Calculated properties

Q: What does MACE-MPA-0 (machine-learned potential) give for W<sub>2</sub>N<sub>3</sub>Br<sub>3</sub> [Pm] (remark: doubtful: it includes the strain energy of another functional's geometry)?
A: The E<sub>f</sub> is -0.21 eV/atom.

Task: estimate the evGW0@PBEsol result for Cs2TaOI5 [I4mm, no. 107].
Answer: calculated minimum direct band gap 3.388 eV

Q: What does LAK give for GaCu<sub>2</sub>La [R-3m]?
A: The density of states N(E) averaged over approximately E<sub>F</sub> ± 0.2 eV is 0.642 states/eV per atom and the Fermi-surface average of v<sub>F</sub> is 4.509 10⁵ m/s.

Q: What does r2SCAN meta-GGA give for Au3Cu [I4/mmm]?
A: The unit-cell edge length a is 3.999 Å, the lattice parameter c is 8.081 Å, the D<sub>calc</sub> is 16.82 g/cc and the average nearest-neighbor distance is 2.828 Å.

Q: What does r2SCAN meta-GGA give for TaCo2Al5 [I4/mmm]?
A: The reflectivity at 589 nm is 53.93 %, the real part of the complex refractive index at 589 nm is 3.821, the extinction coefficient at 589 nm is 3.151, the real part of the complex refractive index at 193 nm is 1.726 and the extinction coefficient at 193 nm is 2.663.

Q: What does M11-L give for Bi<sub>2</sub>Ge<sub>2</sub>O<sub>7</sub> [Fd-3m] (+2.4% [001] uniaxial strain)?
A: The calculated minimum direct band gap is 2.746 eV.

Q: What does r2SCAN meta-GGA give for Ca<sub>2</sub>SiSe<sub>4</sub> [P2<sub>1</sub>/m]?
A: The conduction-band effective mass is 0.63 m_e.

Q: What does HSE06 hybrid DFT give for WCaSrO<sub>5</sub> [P1]?
A: The average volume per atom is 16.3 Å³/atom.

Q: What does HSE06 hybrid DFT give for Ca4MgTe5 [R-3m]?
A: The average volume per atom is 31.1 Å³/atom.

Task: estimate the DFT-LDA result for NiFe<sub>2</sub>Si [P4/mmm].
Answer: net magnetic moment μ 1.00 μB per atom
Experimentally, NiFe2Si (inverse Heusler, Hg2CuTi type, F-43m) has a saturation moment per atom of 1.025 μB (SQUID magnetometry).

Q: What does HSE06+D3 give for delta-GaSe [P6<sub>3</sub>mc] (-1.2% [1-100] uniaxial strain)?
A: The ⟨ε<sub>⊥</sub>⟩ is 0.271 %.

Task: estimate the N12 result for MgPbSrH<sub>6</sub> [P3m1].
Answer: low-frequency dielectric constant 41.3

Task: estimate the r2SCAN meta-GGA result for NbTaSr<sub>2</sub>N<sub>2</sub>O<sub>4</sub> [P4bm] (remark: doubtful).
Answer: conduction-band effective mass 0.58 m_e

Task: estimate the PET-OMat-S (machine-learned potential) result for Mg<sub>4</sub>Hg<sub>3</sub>S<sub>3</sub>Te<sub>4</sub> [R3m].
Answer: C<sub>44</sub> 11.73 GPa, VRH Poisson's ratio 0.346, aggregate compressional wave velocity V<sub>P</sub> 3.346 km/s, transverse sound velocity v<sub>t</sub> of the polycrystalline aggregate 1.625 km/s and Debye temperature derived from elastic moduli 173.9 K

Q: What does r2SCAN meta-GGA give for Co<sub>3</sub>Fe<sub>2</sub>Mn<sub>3</sub> [Pmm2] (remark: doubtful)?
A: The net magnetic moment μ is 0.22 μB per atom.

Task: estimate the DFT-LDA result for NbHf<sub>3</sub>O<sub>8</sub> [P-4m2] (-2.25% biaxial strain in (001), no Poisson relaxation) (remark: doubtful: the average over energy may be far from the value at the Fermi level itself, and can even change the other way).
Answer: density of states N(E) averaged over approximately E<sub>F</sub> ± 0.4 eV 0.313 states/eV per atom